Compound, Space group, Case, Theory, Remark, Result, observed
Sr2HfSnO6, "I4/m, #87", -, DFT-PBEsol, -, effective mass of electrons 0.38 m_0, -
ordered Si1.5Ge0.5C, "Imm2, #44", -, DFT-r2SCAN, -, unit-cell edge length a 3.239 Å; unit-cell edge length b 10.12 Å; c 4.806 Å; mass density 3.815 g cm⁻³; mean nearest-neighbour distance 1.984 Å; shortest Si–X distance (X in the first shell) 1.917 Å, -
VSe, "R-3m, #166", -, DFT-PBE, -, volume per atom 18.3 Å^3/atom, VSe (P63/mmc): volume 16.59 Å³/atom (diffraction)
W3Ta3PtAg, "Pmmm, #47", -, DFT-PBEsol, -, elastic-constant Debye temperature T_D 273.3 K, -
Ca3Ti2SnO9, "Amm2, #38", -, LAK, -, calculated E_g (direct) 3.573 eV, -
ordered Sn2.5Ge0.5C2, "P3m1, #156", -, RPBE, doubtful, DOS near E_F (about ±0.2 eV) 0.247 states/eV per atom, -
ordered Sn0.25Si0.75C, "P-43m, #215", uniaxial strain ∥ [111]: -3.6%, MACE-MPA-0 (machine-learned potential), -, strain energy per atom 17.12 meV/atom; tension-positive uniaxial stress -13.27 GPa, -
Co4Ni3Cu, "Pmmm, #47", at a pressure of 4 GPa, DFT-r2SCAN, -, DOS near E_F (about ±0.2 eV) 0.686 states/eV per atom; spin polarization near E_F -60.15 %; maximum local spin moment 1.921 μB, -